Computed values

formula  symmetry  system  functional  remark  result  lab value
AgCdSn  No. 107  -  HSE  -  formation enthalpy 0.05 eV atom⁻¹  -
Ir2ZnGa  No. 123  -  r2SCAN-L  -  formation enthalpy -0.37 eV atom⁻¹  -
NaLuRuH6  F-43m  +4.5% shear strain between [110] and [001]  GGA-PBEsol  -  total (electronic + ionic) dielectric constant 12.8  -
Sc2S  No. 129  -  AM05  -  DOS within ~0.2 eV of EF 0.832 states/eV per atom  -
manganese aluminum  No. 221  -  rSCAN  -  DOS within ~0.2 eV of EF 0.462 states/eV per atom; Fermi velocity averaged over the Fermi surface 5.812 10⁵ m/s; spin polarization near the Fermi level -50.43 %; highest spin moment of any atom 3.504 Bohr magnetons  MnAl (τ, P4/mmm): ordered moment 1.94 μB (for Mn)
MgBeGe2P4  I-4  on the lattice of MgBeSn2P4  HSE  -  theoretical smallest direct gap 1.810 eV  -
TiZnGa2  No. 123  -  r²SCAN  -  phonon-limited in-plane resistivity ρab at 300 K 8.079 μΩ cm; e-ph resistivity at 300 K (I ∥ c) 7.271 μΩ cm; EPC constant λ 0.180; electron MFP at 300 K 18.94 nm  -
BaSr3Cd2Sb4  No. 8  -  r²SCAN  -  atomic volume 35.5 Å^3/atom  -
Mg2Cd3S5  No. 166  +2% (10-10) biaxial strain, out-of-plane dimension fixed  HSE  -  theoretical VBM–CBM gap 1.92 eV  -
SrCaF4  No. 65  -  r²SCAN  without LO-TO splitting  highest-frequency Γ mode without LO–TO splitting 418 cm-1  -
AgAl  No. 141  at the lattice parameters of AgIn  r2SCAN-L  -  DOS within ~0.2 eV of EF 0.399 states/eV per atom  -
Cs3AgTe  No. 176  -  HSE  -  atomic volume 50.5 Å^3/atom  -
CuPdSn8  No. 21  -  DFT-LDA  -  formation enthalpy -0.16 eV atom⁻¹  -
LuNi4Ge  No. 216  at the lattice parameters of LuNi4Sn  GGA-PBEsol  -  DOS within ~0.2 eV of EF 0.893 states/eV per atom; directionally averaged bare plasma frequency 3.048 eV; mean ρ0 × λ over crystal directions 14.76 10⁻¹⁶ Ω m²  -
ZnRh2In  No. 225  at the lattice parameters of LiRh2In  HSE  -  theoretical VBM–CBM gap 0.00 eV  -
Hf3SnO8  No. 71  -  DFT-LDA  -  ε∞ (isotropic average) 4.614; directionally averaged long-wavelength refractive index 2.148  -
Hg2Br3I  No. 8  at p = 0.5 GPa  r2SCAN+D3(BJ)  without LO-TO splitting  highest-frequency Γ mode without LO–TO splitting 233 cm-1  -
Pb7S2SeTe4  No. 160  -  r²SCAN  without LO-TO splitting  highest-frequency Γ mode without LO–TO splitting 206 cm-1  -
TaHf2AlB8  No. 191  -  r²SCAN  -  theoretical density 9.635 g/cm³; nearest-neighbor distance averaged over all atoms 2.001 angstrom; unit cell dimension a 3.082 angstrom; lattice constant c 13.65 angstrom; mean distance d_avg of the 12 nearest atoms from the Hf site 2.514 angstrom  -
Ca4Pt2FeNiN2  No. 139  -1.6% biaxial strain parallel to (001)  r²SCAN  without LO-TO splitting  highest-frequency Γ mode without LO–TO splitting 798 cm-1  -
Sn2Pb2S2TeSe  No. 6  +2.4% uniaxial strain parallel to [100]  r2SCAN+rVV10  -  ΔE vs. the undeformed cell 1.159 meV atom⁻¹; uniaxial stress (tension positive) 0.535 GPa  -
Sn2Sb2Te5  P-3m1  -  r2SCAN+rVV10  -  unit cell dimension a 4.366 angstrom; lattice constant c 17.64 angstrom; theoretical density 6.383 g/cm³; nearest-neighbor distance averaged over all atoms 3.076 angstrom  -
VF5  P4/n  at 6 GPa  HSE06+D3  doubtful: two programs disagree under rVV10  lattice constant c 4.156 angstrom; nearest-neighbor distance averaged over all atoms 1.712 angstrom; shortest F–neighbor distance in the first coordination shell 1.694 angstrom; volume change -23.75 %  -
K3NaMoWO8  No. 156  +1% strain along [11-20], no Poisson relaxation  r2SCAN+D3(BJ)-ATM  -  ΔE vs. the undeformed cell 0.279 meV atom⁻¹; uniaxial stress (tension positive) 0.533 GPa  -
In3AlAs2Sb2  P3m1  -  MACE-MPA-0+D3(BJ) (machine-learned potential)  -  formation enthalpy -0.10 eV atom⁻¹  -
AuCuInGaTe2Se2  No. 1  -  HSE  -  average electron effective mass 0.07 m0  -
Ge3Si  No. 156  -  HSE  -  theoretical VBM–CBM gap 0.72 eV  -
In4AlSbP4  No. 44  -  HSE03  -  reciprocal of the direction-averaged inverse hole effective mass 0.194 m0; energy relative to the composition-weighted average of In4AlSb5 and In4AlP5 in their Imm2 forms 27.84 meV atom⁻¹  -
CrAsSiO  No. 129  -  r²SCAN  -  magnetization M 0.00 Bohr magnetons per atom  -
CuZnScSe3  No. 8  -  r²SCAN  -  lowest ω_opt(Γ) (< 0 if imaginary) 48.33 cm-1  -
BaZrN2  No. 122  -  optB86b-vdW  -  theoretical smallest direct gap 2.254 eV  BaZrN2 (P4/nmm): smallest direct gap 1.99 eV (298 K, diffuse reflectance)
Ti2CuB2  Cmmm  -  r²SCAN  -  unit cell dimension a 3.007 angstrom; b lattice parameter 10.79 angstrom; lattice constant c 3.315 angstrom; theoretical density 5.582 g/cm³; nearest-neighbor distance averaged over all atoms 2.087 angstrom  -